Computed values

With PET-OMat-S (machine-learned potential), we obtain for Cs2AgBiBr6 (space group Fm-3m) a polycrystalline shear modulus in the Voigt-Reuss-Hill approximation of 6.08 GPa, a VRH Young's modulus of 16.60 GPa, an elastic tensor component C11 of 27.62 GPa, an elastic tensor component C12 of 17.22 GPa, an elastic tensor component C44 of 6.74 GPa and a νH of 0.366. Measurements on it find a Young's modulus of 22.6 GPa, a C11 of 40.2 GPa (single crystal, 293 K, Brillouin light scattering), a C12 of 17.6 GPa (by inelastic x-ray scattering, on a single crystal) and a C44 of 10.1 GPa (single crystal, 293 K, Brillouin light scattering).

Calculations on Al6As5Sb (space group Cm) with PET-OMat-S (machine-learned potential) yield a polycrystalline shear modulus in the Voigt-Reuss-Hill approximation of 37.62 GPa, a VRH Young's modulus of 94.54 GPa, a νH of 0.256, a HV (empirical estimate) of 5.681 GPa, a longitudinal wave velocity of the polycrystalline aggregate of 5.566 km/s and a polycrystalline shear wave velocity of 3.186 km/s.

Calculations on Ta3V8W (space group R3m) with PET-OMat-S (machine-learned potential) yield a polycrystalline shear modulus in the Voigt-Reuss-Hill approximation of 58.13 GPa, a VRH Young's modulus of 158.9 GPa, an elastic tensor component C11 of 274.9 GPa, an elastic tensor component C12 of 158.9 GPa, an elastic tensor component C13 of 161.8 GPa and an elastic tensor component C33 of 276.4 GPa.

With SevenNet-l3i5 (machine-learned potential), we obtain for ZrGeO4 (space group P21) (remark: doubtful) a polycrystalline shear modulus in the Voigt-Reuss-Hill approximation of 64.58 GPa, a VRH Young's modulus of 173.0 GPa, a νH of 0.340, a longitudinal wave velocity of the polycrystalline aggregate of 6.882 km/s, a polycrystalline shear wave velocity of 3.393 km/s and an elastic Debye temperature θD of 506.3 K.

With LDA, we obtain for ordered CuAl0.5Ga0.5O2 (space group P-3m1) a polycrystalline shear modulus in the Voigt-Reuss-Hill approximation of 75.12 GPa, a VRH Young's modulus of 198.5 GPa, an elastic tensor component C11 of 283.1 GPa, an elastic tensor component C12 of 87.53 GPa and an elastic tensor component C13 of 109.5 GPa.

With MACE-MPA-0 (machine-learned potential), we obtain for CuPdCo4Pt2 (space group P2/m) a polycrystalline shear modulus in the Voigt-Reuss-Hill approximation of 88.63 GPa and a VRH Young's modulus of 231.3 GPa.

With PET-OMat-S (machine-learned potential), we obtain for InCuNiSn (space group Pmm2) a polycrystalline shear modulus in the Voigt-Reuss-Hill approximation of 21.55 GPa, a VRH Young's modulus of 59.25 GPa, a νH of 0.375, a longitudinal wave velocity of the polycrystalline aggregate of 3.599 km/s, a polycrystalline shear wave velocity of 1.611 km/s and an elastic Debye temperature θD of 207.3 K.

With PBEsol, we obtain for TiSiC2 (space group P3m1) a polycrystalline shear modulus in the Voigt-Reuss-Hill approximation of 80.69 GPa, a VRH Young's modulus of 212.3 GPa, an elastic tensor component C11 of 345.2 GPa, an elastic tensor component C12 of 112.8 GPa and an elastic tensor component C13 of 111.7 GPa.

With MACE-MPA-0 (machine-learned potential), we obtain for W4FeNiB4 (space group C2/m) a polycrystalline shear modulus in the Voigt-Reuss-Hill approximation of 191.8 GPa, a VRH Young's modulus of 490.3 GPa, a νH of 0.278, a longitudinal wave velocity of the polycrystalline aggregate of 6.627 km/s, a polycrystalline shear wave velocity of 3.673 km/s and an elastic Debye temperature θD of 557.5 K.

With EAM (force field), we obtain for Fe3Pd5 (space group Pmm2) a polycrystalline shear modulus in the Voigt-Reuss-Hill approximation of 53.60 GPa and a VRH Young's modulus of 146.6 GPa.

Calculations on ordered Zr0.5Hf0.5C (space group P4/mmm) (in the ZrTiC2 lattice) with PET-OMAD-S (machine-learned potential) yield a polycrystalline shear modulus in the Voigt-Reuss-Hill approximation of 183.4 GPa, a VRH Young's modulus of 460.0 GPa, an elastic tensor component C11 of 539.8 GPa, an elastic tensor component C12 of 275.8 GPa, an elastic tensor component C13 of 111.2 GPa and an elastic tensor component C33 of 732.6 GPa.

Calculations on NaGaO2 (space group Pna21) with PBEsol yield a polycrystalline shear modulus in the Voigt-Reuss-Hill approximation of 32.86 GPa, a VRH Young's modulus of 86.44 GPa, a νH of 0.315, a longitudinal wave velocity of the polycrystalline aggregate of 5.570 km/s and a polycrystalline shear wave velocity of 2.894 km/s.

Calculations on PbZnTe2 (space group R-3m) with PET-OMAD-S (machine-learned potential) yield a polycrystalline shear modulus in the Voigt-Reuss-Hill approximation of 17.80 GPa, a VRH Young's modulus of 47.67 GPa, an elastic tensor component C11 of 67.34 GPa, an elastic tensor component C12 of 38.57 GPa, an elastic tensor component C13 of 38.34 GPa and an elastic tensor component C33 of 81.06 GPa.

With CHGNet 0.3.0 (machine-learned potential), we obtain for ReMoN2O2 (space group Pc) a polycrystalline shear modulus in the Voigt-Reuss-Hill approximation of 48.77 GPa, a VRH Young's modulus of 135.5 GPa, a νH of 0.390, a longitudinal wave velocity of the polycrystalline aggregate of 5.516 km/s, a polycrystalline shear wave velocity of 2.345 km/s and an elastic Debye temperature θD of 358.4 K.

Calculations on Fe3Co10Pt (space group P3m1) with EAM (force field) yield a polycrystalline shear modulus in the Voigt-Reuss-Hill approximation of 52.18 GPa, a VRH Young's modulus of 142.2 GPa, an elastic tensor component C11 of 229.9 GPa, an elastic tensor component C12 of 159.4 GPa, an elastic tensor component C13 of 113.7 GPa and an elastic tensor component C33 of 320.9 GPa.

Calculations on zincblende HfC with WC yield a polycrystalline shear modulus in the Voigt-Reuss-Hill approximation of 23.01 GPa, a VRH Young's modulus of 66.02 GPa, an elastic tensor component C11 of 175.3 GPa, an elastic tensor component C12 of 165.5 GPa and an elastic tensor component C44 of 55.35 GPa. Experimentally, HfC (B1 NaCl, Fm-3m) has a shear modulus of 195 GPa (298 K). Experimentally, HfC (rock salt, Fm-3m) has a Young's modulus of 424 GPa.

With LDA, we obtain for ordered PbS0.5Se0.5 (space group P4/mmm) a polycrystalline shear modulus in the Voigt-Reuss-Hill approximation of 35.85 GPa, a VRH Young's modulus of 90.06 GPa, an energy relative to the C2/m phase of 6.51 meV per atom, a νH of 0.256, a longitudinal wave velocity of the polycrystalline aggregate of 3.598 km/s and a polycrystalline shear wave velocity of 2.060 km/s.

Calculations on rock-salt SnSe (space group Fm-3m) with r²SCAN yield a polycrystalline shear modulus in the Voigt-Reuss-Hill approximation of 32.29 GPa, a VRH Young's modulus of 80.78 GPa, an elastic tensor component C11 of 137.5 GPa, an elastic tensor component C12 of 12.27 GPa, an elastic tensor component C44 of 20.03 GPa and a νH of 0.251. In experiments on SnSe (Pnma), the shear modulus is 9.7 GPa (ultrasonic pulse echo), the Young's modulus is 26.4 GPa (ultrasonic pulse echo) and the Poisson's ratio is 0.37 (ultrasonic pulse echo).

With PBE, we obtain for B20 CoSi a polycrystalline shear modulus in the Voigt-Reuss-Hill approximation of 117.0 GPa, a VRH Young's modulus of 298.2 GPa, an elastic tensor component C11 of 368.0 GPa, an elastic tensor component C12 of 145.5 GPa and an elastic tensor component C44 of 121.0 GPa. In the lab, it shows a C11 of 345.3 GPa (single crystal, 300 K), a C12 of 131.3 GPa (single crystal, 300 K) and a C44 of 115.9 GPa (single crystal, 300 K).

With PBE+D3(BJ), we obtain for ordered In0.5Ga0.5P0.5Sb0.5 (space group Pmm2) a polycrystalline shear modulus in the Voigt-Reuss-Hill approximation of 29.37 GPa, a VRH Young's modulus of 75.12 GPa, a νH of 0.279, a HV (empirical estimate) of 4.435 GPa, a longitudinal wave velocity of the polycrystalline aggregate of 4.320 km/s and a polycrystalline shear wave velocity of 2.392 km/s.

With PET-MAD-S 1.6 (machine-learned potential), we obtain for Pb3MgSe4 (space group R-3m) a polycrystalline shear modulus in the Voigt-Reuss-Hill approximation of 24.26 GPa, a VRH Young's modulus of 62.88 GPa, an elastic tensor component C11 of 77.05 GPa, an elastic tensor component C12 of 34.20 GPa, an elastic tensor component C13 of 40.17 GPa and an elastic tensor component C33 of 80.54 GPa.

With PBEsol, we obtain for Cs2Pt (space group P63/mmc) a polycrystalline shear modulus in the Voigt-Reuss-Hill approximation of 7.03 GPa, a VRH Young's modulus of 18.70 GPa, an elastic tensor component C11 of 32.67 GPa, an elastic tensor component C12 of 25.21 GPa and an elastic tensor component C13 of 10.13 GPa.

With MACE-MPA-0 (machine-learned potential), we obtain for TiSiO4 (space group C2) a polycrystalline shear modulus in the Voigt-Reuss-Hill approximation of 20.28 GPa, a VRH Young's modulus of 47.90 GPa, a νH of 0.181, a longitudinal wave velocity of the polycrystalline aggregate of 4.977 km/s, a polycrystalline shear wave velocity of 3.106 km/s and an elastic Debye temperature θD of 385.7 K.

With MACE-MPA-0 (machine-learned potential), we obtain for Sr2ScNbO6 (space group P4/mmm) a polycrystalline shear modulus in the Voigt-Reuss-Hill approximation of 84.19 GPa, a VRH Young's modulus of 212.1 GPa, an elastic tensor component C11 of 305.9 GPa, an elastic tensor component C12 of 74.44 GPa, an elastic tensor component C13 of 74.52 GPa and an elastic tensor component C33 of 268.1 GPa.

Calculations on Mg2Hg4Se3Te3 (space group P3m1) with MACE-MPA-0+D3(BJ) (machine-learned potential) yield a polycrystalline shear modulus in the Voigt-Reuss-Hill approximation of 11.91 GPa, a VRH Young's modulus of 32.56 GPa, an elastic tensor component C11 of 59.93 GPa, an elastic tensor component C12 of 38.18 GPa, an elastic tensor component C13 of 28.36 GPa and an elastic tensor component C33 of 59.37 GPa.

With SevenNet-0 (machine-learned potential), we obtain for Cr2SO9 (space group Cmmm) a polycrystalline shear modulus in the Voigt-Reuss-Hill approximation of 86.34 GPa, a VRH Young's modulus of 207.9 GPa, a νH of 0.204, a longitudinal wave velocity of the polycrystalline aggregate of 8.450 km/s, a polycrystalline shear wave velocity of 5.154 km/s and an elastic Debye temperature θD of 741.8 K.

With PET-OMat-S (machine-learned potential), we obtain for Hg5STe4 (space group R3m) a polycrystalline shear modulus in the Voigt-Reuss-Hill approximation of 13.54 GPa, a VRH Young's modulus of 35.86 GPa, an elastic tensor component C11 of 55.32 GPa, an elastic tensor component C12 of 23.04 GPa, an elastic tensor component C13 of 21.93 GPa and an elastic tensor component C33 of 61.37 GPa.

Calculations on Na2CaNI (space group P4/mmm) with PET-OMat-S (machine-learned potential) yield a polycrystalline shear modulus in the Voigt-Reuss-Hill approximation of 24.93 GPa, a VRH Young's modulus of 59.42 GPa, an elastic tensor component C11 of 50.66 GPa, an elastic tensor component C12 of 15.37 GPa, an elastic tensor component C13 of 14.94 GPa and an elastic tensor component C33 of 114.3 GPa.

Calculations on MnFe2Pd4Ni5 (space group Pmmm) with PET-OMat-S (machine-learned potential) yield a polycrystalline shear modulus in the Voigt-Reuss-Hill approximation of 74.28 GPa, a VRH Young's modulus of 194.0 GPa, a νH of 0.306, a longitudinal wave velocity of the polycrystalline aggregate of 5.271 km/s, a polycrystalline shear wave velocity of 2.789 km/s and an elastic Debye temperature θD of 396.4 K.

With MACE-MPA-0 (machine-learned potential), we obtain for MnFe2Ni3 (space group P4/mmm) a polycrystalline shear modulus in the Voigt-Reuss-Hill approximation of 79.82 GPa, a VRH Young's modulus of 201.9 GPa, an elastic tensor component C11 of 247.2 GPa, an elastic tensor component C12 of 34.86 GPa, an elastic tensor component C13 of 123.0 GPa and an elastic tensor component C33 of 266.0 GPa.

Calculations on Ir2PtNiSi4 (space group Pm) with PET-OMat-S (machine-learned potential) yield a polycrystalline shear modulus in the Voigt-Reuss-Hill approximation of 82.63 GPa and a VRH Young's modulus of 216.3 GPa.

With PBE, we obtain for In2GaAlN4 (space group P-42m) a polycrystalline shear modulus in the Voigt-Reuss-Hill approximation of 74.95 GPa, a VRH Young's modulus of 192.5 GPa, an elastic tensor component C11 of 206.4 GPa, an elastic tensor component C12 of 118.6 GPa and an elastic tensor component C13 of 119.7 GPa.